calcium tellurate (Pbcn) by Boltzmann equation in r²SCAN → share of the lattice thermal conductivity that is tunnelling between modes at 300 K by the Boltzmann equation in r2SCAN 5.23 %, ratio of the best direction's lattice thermal conductivity to the worst's at 300 K by the Boltzmann equation in r2SCAN 1.82, lattice thermal conductivity in its worst direction at 300 K by the Boltzmann equation in r2SCAN 4.24 W/(m K), mean width of the phonons, as a share of their frequency, at 300 K by the Boltzmann equation in r2SCAN 1.53 %, mean lattice thermal conductivity in r2SCAN at 300 K 5.65 W/(m K)
WHfSi (Pnma), (112)-oriented surface by r2SCAN → surface energy 2.56 J/m2
ScAsO3 (R3m) by Boltzmann equation in r²SCAN → share of the lattice thermal conductivity that is tunnelling between modes at 300 K by the Boltzmann equation in r2SCAN 1.08 %, ratio of the best direction's lattice thermal conductivity to the worst's at 300 K by the Boltzmann equation in r2SCAN 1.39, lattice thermal conductivity in its worst direction at 300 K by the Boltzmann equation in r2SCAN 9.72 W/(m K), mean width of the phonons, as a share of their frequency, at 300 K by the Boltzmann equation in r2SCAN 1.95 %, mean lattice thermal conductivity in r2SCAN at 300 K 12.25 W/(m K)
Ti2Si2O7 (C2/m) by r2SCAN → lowest optical vibration at Γ 145 cm⁻¹
NbTi4C4 (C2/m), (31-2)-oriented surface by the study of adsorption in BEEF-vdW (on RPBE's structures) → spread of the adsorption energy of O over BEEF-vdW's ensemble 0.48 eV
Hg3CdTe4 (P-43m) by HSEsol → calculated band gap 0.29 eV
Zr6BaO13 (P-1) by r²SCANh → calculated least direct gap 5.39 eV, calculated band gap with spin-orbit coupling 5.33 eV, density 5.33 g/cm³, energy above competing phases 92 meV/atom
ZnTe (F-43m) by r2SCAN → bulk modulus 50 GPa [measured: bulk modulus 51 GPa]